Calculated properties

The (010) surface of BaSnO3 (C2/c) (10.4 Å film) was studied in HSE06, where its theoretical band gap equals 3.05 eV. Measurements on BaSnO3 (cubic perovskite, Pm-3m) find a band gap of 2.99 eV (single crystal, 298 K, indirect, melt-grown, undoped, optical absorption).
a (110)-oriented CoSnGe surface (F4̄3m) (18.7 Å thick layer) was studied in r2SCAN+rVV10, where its surface energy equals 1.27 J/m2.
Within PBEsol, a Sr_Ca center in CoFeCaC₂ (I4̄m2) (site fraction 1/5) is found to have a density of states within about 0.4 eV of the Fermi level of 0.424 states/eV per atom.
a (112̄0)-oriented AlCu₂Co surface (R3m) (5.2 Å thick layer) was studied in HSE06 (remark: doubtful: it includes the strain energy of another functional's geometry), where its surface energy equals 1.44 J/m2.
Within r²SCAN, a Sb_V center in α-V₂O₅ (Pmmn) (site fraction 1/8) (remark: doubtful: it includes the strain energy of another functional's geometry) is found to have a substitution energy of 4.72 eV.
A Si_As center (site 2 of 3) in ordered InP₀.₂As₀.₆Sb₀.₂ (C2) (site fraction 1/9) was studied in LDA (remark: doubtful: it includes the strain energy of another functional's geometry), where its substitution energy equals 1.43 eV.
Within HSE06, Zr₃Hf₄N₈ (C2/m) is found to have a density of states within about 0.4 eV of the Fermi level of 0.169 states/eV per atom.
Within HSE06, a neutral Ta vacancy in TaFeAs (Pnma) (24-atom cell, from the pure elements) (remark: doubtful: it includes the strain energy of another functional's geometry) is found to have a formation energy of 1.69 eV.
Within r²SCAN, Ir₂WNb₃Ta₄ (Amm2) is found to have a volume of 17.0 Å³/atom.
Within HSE06, C15 NbCr2 (Fd-3m) is found to have a density of states within about 0.4 eV of the Fermi level of 0.670 states/eV per atom.
Within DD-r2SCANH, a S_Se center (site 4 of 4) in HgBaSe₂ (Pmc2₁) (site fraction 1/16) is found to have a theoretical widest gap near the Fermi level of 1.865 eV and a theoretical gap between filled and empty levels of 1.865 eV. Experimentally, undoped HgBaSe2 (Pmc21) has a band gap of 1.56 eV (optical diffuse reflectance spectroscopy).
Nb₂Mg₂O₇ (C2/m) was studied in optPBE-vdW, where its electron effective mass equals 2.04 m_e.
A neutral Vac_Se center (site 2 of 3) in WTaSe₃Te (Imm2) (cell size N_atoms = 24) was studied in rVV10, where its density of states within about 0.4 eV of the Fermi level equals 0.478 states/eV per atom.
VCuAg₂Te₄ (P4̄2m) was studied in PET-OMat-S (machine-learned potential), where its volume equals 31.2 Å³/atom.
Within r2SCAN+D3(BJ)-ATM, a (110)-oriented ZnAu₂Sc surface (Fm3̄m) (4.6 Å thick layer) is found to have a surface energy of 1.25 J/m2.
Within evGW@r2SCAN, OsPbBaO₆ (P312) is found to have a theoretical widest gap near the Fermi level of 1.652 eV and a theoretical gap between filled and empty levels of 1.652 eV.